Computed values

[GGA-PBEsol] Mo4IrCoSi2 (space group P-4m2): single-crystal elastic constant C13 = 222.0 GPa, single-crystal elastic constant C33 = 338.9 GPa, single-crystal elastic constant C44 = 60.45 GPa, largest local magnetic moment (spin contribution) = 0.889 μB, isotropic Poisson ratio (VRH) = 0.389, vL (polycrystal) = 5.741 km/s
[r²SCAN] rhombohedral InCo₂Fe₂ (space group R3̄m): single-crystal elastic constant C13 = 85.81 GPa, single-crystal elastic constant C33 = 267.2 GPa, single-crystal elastic constant C44 = 60.05 GPa, largest local magnetic moment (spin contribution) = 2.987 μB, local orbital moment on the most magnetic species = 0.049 μB, isotropic Poisson ratio (VRH) = 0.294
[SOGGA] hexagonal NiSe: single-crystal elastic constant C13 = 105.4 GPa, single-crystal elastic constant C33 = 211.6 GPa, single-crystal elastic constant C44 = 27.34 GPa, isotropic Poisson ratio (VRH) = 0.392, vL (polycrystal) = 4.905 km/s, transverse sound velocity vt of the polycrystalline aggregate = 2.064 km/s
[BEEF-vdW] rhombohedral Sr₂AsCl (space group R3̄m): single-crystal elastic constant C13 = 15.21 GPa, single-crystal elastic constant C33 = 37.62 GPa, single-crystal elastic constant C44 = 14.65 GPa, isotropic Poisson ratio (VRH) = 0.245, vL (polycrystal) = 3.689 km/s, transverse sound velocity vt of the polycrystalline aggregate = 2.143 km/s
[GGA-PBEsol] FePtAl2 (space group P4/mmm): single-crystal elastic constant C13 = 146.8 GPa, single-crystal elastic constant C33 = 332.4 GPa, single-crystal elastic constant C44 = 120.0 GPa, isotropic Poisson ratio (VRH) = 0.298, vL (polycrystal) = 5.722 km/s, transverse sound velocity vt of the polycrystalline aggregate = 3.068 km/s
[LDA] trigonal IrAgS₂ (space group P3̄m1) (remark: doubtful: it relaxed to a cell whose proportions differ from the given one's by over 8%): single-crystal elastic constant C13 = 103.5 GPa, single-crystal elastic constant C33 = 169.1 GPa, single-crystal elastic constant C44 = 2.12 GPa, isotropic Poisson ratio (VRH) = 0.442
[GGA-PBEsol] tetragonal La₂SrS₂F₄ (space group I4/mmm): single-crystal elastic constant C13 = 66.56 GPa, single-crystal elastic constant C33 = 142.1 GPa, single-crystal elastic constant C44 = 48.12 GPa, isotropic Poisson ratio (VRH) = 0.284, vL (polycrystal) = 5.428 km/s, transverse sound velocity vt of the polycrystalline aggregate = 2.982 km/s
[GGA-PBEsol] hexagonal VNbLi₂S₄ (space group P6̄m2): single-crystal elastic constant C13 = 39.33 GPa, single-crystal elastic constant C33 = 138.8 GPa, single-crystal elastic constant C44 = 54.99 GPa, isotropic Poisson ratio (VRH) = 0.208, vL (polycrystal) = 6.529 km/s, transverse sound velocity vt of the polycrystalline aggregate = 3.966 km/s
[rVV10] hexagonal Fe₃GeTe₂ (space group P6₃/mmc): single-crystal elastic constant C13 = 14.87 GPa, single-crystal elastic constant C33 = 55.08 GPa, single-crystal elastic constant C44 = 12.86 GPa, largest local magnetic moment (spin contribution) = 2.458 μB, isotropic Poisson ratio (VRH) = 0.308 [measured: ordered moment 1.625 μB (for Fe, saturation moment per Fe at 0 K)]
[r²SCAN] tetragonal BiGd₄SbN₄ (space group P4/mmm): single-crystal elastic constant C13 = 33.76 GPa, single-crystal elastic constant C33 = 41.69 GPa, single-crystal elastic constant C44 = 12.76 GPa, largest local magnetic moment (spin contribution) = 6.864 μB, isotropic Poisson ratio (VRH) = 0.314, vL (polycrystal) = 2.979 km/s
[GGA-PBEsol] hexagonal AlCr₂TaC₂ (space group P6₃/mmc): single-crystal elastic constant C13 = 132.4 GPa, single-crystal elastic constant C33 = 362.1 GPa, single-crystal elastic constant C44 = 122.5 GPa, largest local magnetic moment (spin contribution) = 1.015 μB, isotropic Poisson ratio (VRH) = 0.229, vL (polycrystal) = 6.468 km/s
[GGA-PBEsol] tetragonal W₅CoTa₄ (space group P4/mmm): single-crystal elastic constant C13 = 193.6 GPa, single-crystal elastic constant C33 = 403.3 GPa, single-crystal elastic constant C44 = 84.22 GPa, largest local magnetic moment (spin contribution) = 1.127 μB, isotropic Poisson ratio (VRH) = 0.346, vL (polycrystal) = 4.650 km/s
[r²SCAN] tetragonal Pt₉Pd₂Mn (space group P4/mmm): single-crystal elastic constant C13 = 207.4 GPa, single-crystal elastic constant C33 = 306.4 GPa, single-crystal elastic constant C44 = 89.77 GPa, largest local magnetic moment (spin contribution) = 4.153 μB, isotropic Poisson ratio (VRH) = 0.366, vL (polycrystal) = 4.262 km/s
[GGA-PBEsol] trigonal ReLi₄Cs₂O₆ (space group P3̄m1): single-crystal elastic constant C13 = 23.14 GPa, single-crystal elastic constant C33 = 122.9 GPa, single-crystal elastic constant C44 = 23.90 GPa, isotropic Poisson ratio (VRH) = 0.260, vL (polycrystal) = 4.330 km/s, transverse sound velocity vt of the polycrystalline aggregate = 2.467 km/s
[r²SCAN] BiGaTeO6 (space group P312): single-crystal elastic constant C13 = 99.13 GPa, single-crystal elastic constant C33 = 187.8 GPa, single-crystal elastic constant C44 = 75.60 GPa, isotropic Poisson ratio (VRH) = 0.304, vL (polycrystal) = 5.813 km/s, transverse sound velocity vt of the polycrystalline aggregate = 3.084 km/s
[GGA-PBEsol] tetragonal ZrSr₂O₂Se₂ (space group I4/mmm): single-crystal elastic constant C13 = 25.59 GPa, single-crystal elastic constant C33 = 106.1 GPa, single-crystal elastic constant C44 = 31.67 GPa, median energy of optical transitions = 5.625 eV, isotropic Poisson ratio (VRH) = 0.237, vL (polycrystal) = 5.199 km/s